First-principles data

According to r²SCAN, tetragonal titanium dihydride (biaxially strained by +1.6% in the (001) plane, cell otherwise fixed) has an average nearest-neighbor distance of 1.932 Å, a d_min(Ti–first shell) of 1.932 Å and a largest Ti–ligand distance in the first coordination shell of 1.932 Å. According to SCAN, AuScGe (No. 93) has a DOS near EF (about ±0.4 eV) of 0.601 states/eV per atom. According to HSEsol, ordered SrZr0.5Ti0.5O3 (No. 87) has a computed E_gap of 4.19 eV. According to r²SCAN+D3(BJ), Zn3CdMg2O6 (No. 8) (-1.5% uniaxial strain parallel to [001]) has an average electronic part of the relative permittivity of 3.876 and a zero-frequency electronic refractive index (directional average) of 1.969. At the SevenNet-0 (machine-learned potential) level, an ultrathin sheet of bismuth trisulfide (Bi2S3) (in-plane εxx = εyy = +3.6%) shows a lowest zone-centre optic mode frequency (negative when imaginary) of 26.67 cm⁻¹. At the PBEsol level, TiCdCu2Te4 (No. 121) (-1% uniaxial strain parallel to [110]) (remark: doubtful: the gap is so narrow that the bands may be inverted) shows an orientationally averaged effective hole mass (harmonic average) of 1.038 m_e. At the PBEsol level, HfPtSi2 (Pmma) shows a DOS near EF (about ±0.2 eV) of 0.483 states/eV per atom. According to PBEsol, rock salt yttrium mononitride has a polycrystalline longitudinal elastic wave velocity vl of 7.599 km s⁻¹, a transverse acoustic velocity vT in polycrystalline form of 4.665 km s⁻¹ and a Debye temperature from elastic constants of 632.3 K. At the GW (G0W0@PBE) level, AlSc2N3 (No. 71) shows a computed E_gap of 1.54 eV. At the MACE-MPA-0 (machine-learned potential) level, NbTa2HfO8 (No. 44) ((100) in-plane biaxial strain of +1.6%) shows an E(ε) − E(0) of 9.247 meV atom⁻¹ and a direction-averaged in-plane stress σip (positive for tension) of 7.342 GPa. According to PBEsol, Co4WNb (No. 216) (uniaxially strained by +3% along [001], zero transverse strain) (remark: doubtful) has a maximum spin magnetic moment on a single atom of 0.293 μ_B. According to r²SCAN+rVV10, AuNbCSn (No. 156) (at p = 0.5 GPa) has an avg. Fermi velocity vF of 3.291 10⁵ m/s. According to PBE, Li8WO6 (R-3) (+3% biaxial strain in the (0001) plane, other dimensions held) (remark: doubtful) has a DOS near EF (about ±0.4 eV) of 0.461 states/eV per atom. According to PBE, ordered CaSe0.5Te0.5 (No. 166) ((10-10) in-plane biaxial strain of -2%) has an E(ε) − E(0) of 6.492 meV atom⁻¹ and a direction-averaged in-plane stress σip (positive for tension) of -1.770 GPa. At the PBEsol level, barium plumbate (BaPbO3) (No. 74) ((001) in-plane biaxial strain of +0.8%) shows an atomic volume of 16.2 Å³/atom. Experimentally, unstrained BaPbO3 (Imma) has a volume of 15.44 Å³/atom (diffraction). At the LDA level, NbTaO5 (No. 31) (biaxially strained by +3% in the (001) plane, cell otherwise fixed) shows a me* of 0.61 m_e. At the WC level, ZrGe2N4 (R3m) (+1.5% uniaxial strain along [0001]) shows an orientationally averaged effective hole mass (harmonic average) of 0.908 m_e. At the PBE level, Rh5FeSc2B2 (No. 127) shows an E_form of -0.72 eV per atom. At the PBEsol level, ordered HfGe0.5Si0.5Te (No. 115) ((001) in-plane biaxial strain of +3%) shows a computed E_gap of 0.00 eV. At the r²SCAN level, B3AlN3As (No. 156) shows a DOS near EF (about ±0.4 eV) of 0.097 states/eV per atom. According to PET-OMat-S (machine-learned potential), enargite Cu3AsS4 ((001) in-plane biaxial strain of +1%) has an atomic volume of 18.9 Å³/atom. Measurements on unstrained Cu3AsS4 (Pmn21) find a volume of 18.37 Å³/atom (diffraction). At the HSE06 level, Sn2SbVO6 (Pmm2) shows a net magnetic moment μ of 0.08 Bohr magnetons per atom. At the PET-OMat-S (machine-learned potential) level, C40 tungsten disilicide shows an E_form of -0.26 eV per atom. Measurements on WSi2 (C11 tetragonal, I4/mmm) find a formation enthalpy of -22 kcal/mol, or -0.318 eV/atom. At the PBE level, RuNi3Si8 (R-3m) shows an atomic volume of 13.8 Å³/atom.